Simulation summary

With PBE, we obtain for orthorhombic ordered Ga₀.₂₅Al₀.₇₅Sb [Amm2] a calculated band gap of 0.55 eV.

In the lab, Mg0.5Zn0.5O (alloy) shows a band gap of 4.5 eV (film, metastable solid solution). With HSE06@PBE, we obtain for MgZnO2 [R3m] (+2.4% uniaxial strain along [11-20], other dimensions held) a calculated band gap of 3.23 eV.

Calculations on trigonal C₂GeTi [P3m1] (same cell size and shape as TiSiC₂) with PBE yield a calculated band gap of 1.44 eV.

With HSE06@PBE, we obtain for monoclinic Al₃GaIn₂N₆ [Cm] a calculated band gap of 2.71 eV.

In experiments on Ta2O5 (phase not stated), the band gap is 4.2 eV (300 K). With HSE06@PBE, we obtain for orthorhombic tantalum pentoxide (Ta₂O₅) [Pmm2] a calculated band gap of 3.80 eV.

When SnSSe (alloy, P-3m1) is measured, the band gap is 1.59 eV (nanostructure, diffuse reflectance). Calculations on SnSSe [C2/m] with r2SCAN+rVV10 yield a calculated band gap of 1.22 eV.

Calculations on Pb2LaTaO6 [Pmm2] with rVV10 yield a calculated band gap of 1.68 eV.

Calculations on β-Zn2P2O7 [C2/m] (at 3 GPa) with r2SCAN yield a calculated band gap of 4.69 eV.

With GW (G0W0@PBE), we obtain for GaAlSb2 [P3m1] a calculated band gap of 0.80 eV.

With r2SCAN+rVV10, we obtain for monoclinic GeMg₃O₄ [Cm] (pressure: 3 GPa) a calculated band gap of 2.56 eV.

In experiments on unstrained CdS (P63mc), the band gap is 2.42 eV (bulk). Calculations on wurtzite CdS [P63mc] (+1.6% biaxial strain in the (0001) plane, other dimensions held) with PBEsol yield a calculated band gap of 0.91 eV.

Calculations on orthorhombic Cl₃Ge₂I₃Rb₂ [Pmmm] (same cell size and shape as Rb₂Sn₂Cl₃I₃) with HSE06@PBE yield a calculated band gap of 1.40 eV.

Calculations on rhombohedral Mn₂O₄Y [R-3m] with PBE+U yield a calculated band gap of 0.00 eV.

Calculations on trigonal AsNY₂ [P3m1] (same cell size and shape as La₂NAs) with PBE0 yield a calculated band gap of 1.97 eV.

With PBE+D3, we obtain for monoclinic PbSe₂Te₂Zn₃ [Cm] (-1.2% (010) biaxial strain) a calculated band gap of 0.90 eV.

Calculations on orthorhombic Mo₄TaTi [Amm2] ([001] axis strained uniaxially by +0.8%) with r2SCAN yield a calculated band gap of 0.00 eV.

Calculations on ZnMnSb2 [P4/nmm] with AM05 (remark: not the ground state) yield a calculated band gap of 0.00 eV.

In the lab, unstrained ZnTe (F-43m) shows a band gap of 2.26 eV (298 K). Calculations on ZnTe [P6422] (+2.25% biaxial strain in the (0001) plane) with HSE06@PBE yield a calculated band gap of 0.84 eV.

Calculations on CdSiSe2 [P-6m2] with LDA+SOC yield a calculated band gap of 0.00 eV.

Calculations on hexagonal C₂SiZr [P6₃mc] (+1% (0001) biaxial strain) with GW (G0W0@PBEsol) yield a calculated band gap of 1.20 eV.

As measured, YN (Fm-3m) has a band gap of 1.5 eV. Calculations on rock-salt yttrium nitride [Fm-3m] with PBE yield a calculated band gap of 0.21 eV.

With LDA, we obtain for NbPt2Te6 [C2/m] a calculated band gap of 0.00 eV.

When Si3N4 (amorphous) is measured, the band gap is 5.0 eV (stoichiometric). Calculations on willemite-II silicon nitride [I-43d] with RPBE+D3 yield a calculated band gap of 4.22 eV.

Calculations on TiSi2C3 [P63mc] with PBEsol yield a calculated band gap of 1.09 eV.

When unstrained ZnS (2H, P63mc) is measured, the band gap is 3.91 eV (2 K, gap at Gamma). Calculations on wurtzite zinc sulfide (-3.6% (11-20) biaxial strain) with GW (G0W0@PBE) yield a calculated band gap of 3.33 eV.

Experimentally, unstrained HfO2 (phase not stated) has a band gap of 5.8 eV. Calculations on tetragonal hafnium oxide (+1.5% (001) biaxial strain) with GW (G0W0@LDA) yield a calculated band gap of 6.27 eV.

Calculations on monoclinic AlGaIn₂OS₅ [Cm] ([010] axis strained uniaxially by -3.6%) with HSE06@PBE yield a calculated band gap of 1.19 eV.

With PBEsol, we obtain for Cu2PF [R-3m] (at 4 GPa) a calculated band gap of 0.00 eV.

Calculations on rhombohedral Fe₂IrNi₂ [R-3m] with LDA (remark: not the ground state) yield a calculated band gap of 0.00 eV.

Calculations on AlSc4N5 [R-3m] with PBE yield a calculated band gap of 0.19 eV.

With GW (G0W0@PBEsol), we obtain for rhombohedral Li₉NP₂ [R-3m] a calculated band gap of 1.79 eV.

Experiment gives unstrained TiN (rock-salt (B1), Fm-3m) a band gap of 0 eV (a metal, no gap). Calculations on titanium nitride (TiN) (+2.4% (001) biaxial strain) with revPBE yield a calculated band gap of 0.00 eV.